DFT results

According to DFT (r2SCAN), CuAs [#194] has a net moment of 0.00 μB per atom.
According to r²SCAN+rVV10, MgSnSb2 [I-42d] has a volume of 34.3 Å³ per atom.
According to hybrid DFT (HSE06), SrCuAuO$_4$ [#15] has a calculated band gap of 2.34 eV.
At the DFT (r2SCAN) level, the (1$\bar{1}$2) face of Ni$_5$Pt$_6$ [#1] shows an adsorption energy of H2O by r2SCAN of -0.63 eV, an adsorption energy of NH3 by r2SCAN of -1.04 eV and an adsorption energy of H2O less that of NH3 by r2SCAN of 0.41 eV.
According to DD-r²SCANH with spin-orbit coupling, AgCu$_2$TaTe$_4$ [#111] has a calculated band gap of 1.80 eV.
At the DFT (r2SCAN) level, Ac$_2$Pd$_6$Si [#164] shows an energy of formation of -0.81 eV per atom.
According to DFT (r2SCAN), MoPt2-type VPt$_2$ has a density of 16.79 g/cm³, an energy above competing phases of -40 meV/atom, a cohesive energy of 5.96 eV/atom and a states at Fermi level of 0.55 per eV per atom.
At the PBEsol, at the ground state's structure level, Li$_2$Ba$_2$Mg$_2$Al$_2$GeSiN$_8$ [#1] shows an estimated depth of Ce³⁺'s 5d level below the conduction band of 0.93 eV.
According to r²SCAN+rVV10, GdO$_2$ [#12] has a net moment of 0.00 μB per atom.
At the DFT (r2SCAN) level, the (111) face of TaNi$_2$Pt [#139] (no spin) shows a surface energy of 2.50 J/m².
At the r²SCAN+rVV10 level, 2H-VS2 [P63/mmc] shows a density of 3.62 g/cm³, an energy above competing phases of 14 meV/atom and a cohesive energy of 4.75 eV/atom.
At the DFT (r2SCAN) level, the (151) surface of Ti3AlGeSi4 [Cmcm] shows a work function of 4.30 eV.
According to DFT (r2SCAN), Zr$_3$TaN$_2$ [#63] has a volume of 15.3 Å³ per atom.
According to hybrid DFT (HSE06), Pb$_2$TiOF$_6$ [#1] has a calculated least direct gap of 5.44 eV and a calculated band gap with spin-orbit coupling of 5.29 eV.
According to hybrid DFT (HSE06), SmZnAsO [#166] (remark: 4f levels left out) has a calculated band gap of 1.15 eV. When SmZnAsO (P4/nmm) is measured, the band gap is 1.9 eV (optical).
At the hybrid DFT (HSE06) level, layered perovskite samarium dititanate (remark: 4f levels left out) shows a calculated least direct gap of 4.61 eV. Experiment gives Sm2Ti2O7 (Fd-3m) a band gap of 3.5 eV.
At the DFT (r2SCAN) level, Ni5CuB6 [Amm2] shows an energy of formation of -0.14 eV per atom.
According to RPBE, the (116) face of Ga$_2$SnBi$_2$ [#139] (remark: relaxed again to a volume 9% larger than its try's) has an adsorption energy of CO by RPBE of -0.02 eV, an adsorption energy of COOH by RPBE of -0.05 eV and an adsorption energy of CO less that of COOH by RPBE of 0.03 eV.
At the DFT (r2SCAN) level, an interstitial H atom (H$_\text{i}$) in ZrPd$_2$ [#139] shows a binding energy of one added H atom of 0.07 eV, a volume that one added H atom takes up of 2.4 Å³ and a change of the cell's net moment with one H atom added of 0.00 μB.
At the DFT (r2SCAN) level, the (010) face of GaGeVO$_5$ [#62] shows a surface energy of 0.81 J/m².
At the DFT (r2SCAN) level, K3BiO3 [I-43m] shows a bulk modulus of 29 GPa.
At the DFT (r2SCAN) level, the (001) surface of Zr6Pd2Ag [I4/mmm] shows a surface energy of 1.41 J/m².
According to r²SCAN+rVV10, BaPdSi [P-6m2] has a density of 5.88 g/cm³, an energy above competing phases of 170 meV/atom, a cohesive energy of 4.46 eV/atom and a states at Fermi level of 0.75 per eV per atom.
According to DFT (r2SCAN), Zn$_4$Mo$_4$O$_{15}$(O$_2$) [#8] has a calculated band gap of 3.32 eV.
At the DFT (r2SCAN) level, Li$_3$Y$_4$AgSe$_8$ [#166] shows an energy of formation of -1.82 eV per atom.
According to hybrid DFT (HSE06), LaScW2N6 [C2/c] has a calculated band gap of 3.14 eV.
At the DFT (r2SCAN) level, GaTaTe [#129] shows a shear modulus of 36 GPa and a Young's modulus of 86 GPa.
According to DFT (r2SCAN), MgPdTeO$_6$ [#102] has a density of 6.06 g/cm³, an energy above competing phases of 12 meV/atom and a cohesive energy of 4.12 eV/atom.
At the DD-RSH-CAM, as a correction to r²SCAN level, the (11-20) surface of BaBON [R3c] (remark: a learned potential puts a cut that couldn't be used 0.09 J/m² lower) shows an electron affinity by DD-RSH-CAM of -1.89 eV and an ionisation energy by DD-RSH-CAM at the most stable face of 3.42 eV.
At the DFT (r2SCAN) level, Mg$_2$HfZrO$_6$ [#146] shows an energy of formation of -3.41 eV per atom.
According to hybrid DFT (HSE06), Li$_2$MoTe$_2$ [#167] has a calculated band gap of 1.98 eV.
At the hybrid DFT (HSE06) level, NaH$_2$S$_3$ [#1] shows a calculated band gap of 3.39 eV.